{"formula": "Cu2 Ga2 S1 Te3", "sg": "#5", "case": "under biaxial strain of +2% in the (001) plane", "xc": "DSH+SOC", "calculated band gap [eV]": 1.45}
{"formula": "Ge2 Hf2 Nb1 Ta1", "sg": "#71", "case": "under +1.5% shear between [001] and [010]", "xc": "DFT-PBEsol", "calculated band gap [eV]": 0.00}
{"formula": "AgBC4N4", "sg": "P-43m", "case": "+1.5% uniaxial strain along [111]", "xc": "DFT (LDA)", "calculated band gap [eV]": 4.18}
{"formula": "Y2In2GaN5", "sg": "R-3m", "case": "on the lattice of Sc2In2GaN5", "xc": "DD-PBE0+SOC", "calculated band gap [eV]": 2.50}
{"formula": "MgAl2O4 spinel", "sg": "Fd-3m", "case": "-3% biaxial strain in the (110) plane, other dimensions held", "xc": "DSH", "calculated band gap [eV]": 9.61}
{"formula": "As1 Ga1 In1 P1", "sg": "#160", "xc": "r²SCAN+D3(BJ)-ATM", "calculated band gap [eV]": 0.00}
{"formula": "Cd2HfO4", "sg": "C2/m", "case": "+2.25% biaxial strain in the (001) plane, other dimensions held", "xc": "DFT-PBEsol", "calculated band gap [eV]": 1.56}
{"formula": "Al1 Cr1 S3", "sg": "#36", "case": "fixed CrAlSe₃ cell", "xc": "HLE17", "calculated band gap [eV]": 0.49}
{"formula": "Ag2HgGeTe4", "sg": "I-42m", "case": "+1.5% biaxial strain in the (100) plane, other dimensions held", "xc": "DFT-PBEsol", "calculated band gap [eV]": 0.00}
{"formula": "YSc3In2N6", "sg": "P3m1", "case": "+3% biaxial strain in the (10-10) plane", "xc": "HISS", "calculated band gap [eV]": 1.90}
{"formula": "zincblende gallium antimonide", "experiment": "band gap 0.73 eV (298 K)", "xc": "MGGAC", "calculated band gap [eV]": 1.35}
{"formula": "ordered In₀.₈₇₅Al₀.₁₂₅P", "sg": "#216", "xc": "M06-HF", "calculated band gap [eV]": 6.01}
{"formula": "Na2 Pt1 S2", "sg": "#36", "xc": "SCAN0", "calculated band gap [eV]": 3.20}
{"formula": "Bi4SeTe5", "sg": "C2/m", "xc": "evGW0@r²SCAN", "calculated band gap [eV]": 0.66}
{"formula": "δ-AuSn", "sg": "#194", "experiment": "band gap 0 eV (B8_1, a metal, no gap)", "xc": "rev-vdW-DF2", "calculated band gap [eV]": 0.00}
{"formula": "Ga1 Mn1 Si1", "sg": "#139", "case": "+2% (001) biaxial strain, out-of-plane dimension fixed", "xc": "DFT-HSE06", "calculated band gap [eV]": 0.00}
{"formula": "Ta2MoLi", "sg": "P4/mmm", "xc": "DFT-HSE06", "calculated band gap [eV]": 0.00}
{"formula": "Br2 Cl1 H1 K4", "sg": "#10", "case": "under biaxial strain of +0.75% in the (001) plane", "xc": "M06-SX", "calculated band gap [eV]": 4.98}
{"formula": "CrRh4CuGa2", "sg": "P4/mmm", "case": "at 7.5 GPa", "xc": "PBEsol+DMFT", "calculated band gap [eV]": 0.00}
{"formula": "F3 O1 W1", "sg": "#63", "case": "+2.4% (100) biaxial strain, out-of-plane dimension fixed", "xc": "DFT (LDA)", "calculated band gap [eV]": 0.00}
{"formula": "Al1 B1 Ga2 Sb4", "sg": "#121", "xc": "DFT-HSE06", "calculated band gap [eV]": 1.02}
{"formula": "Ru3 Ta2 Zr1", "sg": "#123", "xc": "HSE12s", "calculated band gap [eV]": 0.00}
{"formula": "Al1 Ga1 S4 Sr1", "sg": "#125", "case": "fixed BaGaAlS₄ cell", "xc": "DFT-r2SCAN", "calculated band gap [eV]": 3.26}
{"formula": "Ag1 Ti3", "sg": "#194", "xc": "DFT-HSE06", "calculated band gap [eV]": 0.00}
{"formula": "aluminium arsenate", "sg": "#4", "case": "fixed AlPO₄ cell", "xc": "HISS+SOC", "calculated band gap [eV]": 7.64}
{"formula": "Cl1 I2 Y1", "sg": "#12", "xc": "HISS", "calculated band gap [eV]": 4.44}
{"formula": "WNb", "sg": "P21/m", "case": "on the lattice of TaNb", "xc": "DFT (LDA)", "calculated band gap [eV]": 0.00}
{"formula": "Mg3ZnSe4", "sg": "I-42m", "xc": "DFT-HSE06", "calculated band gap [eV]": 3.26}
{"formula": "Be1 Cd1 S3 Zn1", "sg": "#8", "xc": "DFT-HSE06", "calculated band gap [eV]": 3.16}
{"formula": "Ag3 Bi1 Se4", "sg": "#12", "xc": "DFT-HSE06", "calculated band gap [eV]": 0.00}
{"formula": "cubic KTO", "case": "under biaxial strain of +1.5% in the (110) plane", "experiment": "unstrained KTaO3 (Pm-3m): band gap 3.6 eV (powder, diffuse reflectance absorption spectroscopy)", "xc": "DFT-r2SCAN", "calculated band gap [eV]": 2.47}
{"formula": "Ag1 Al1 Cs2 F6", "sg": "#225", "case": "fixed AgTl₂AlF₆ cell", "xc": "DFT-HSE06", "calculated band gap [eV]": 5.70}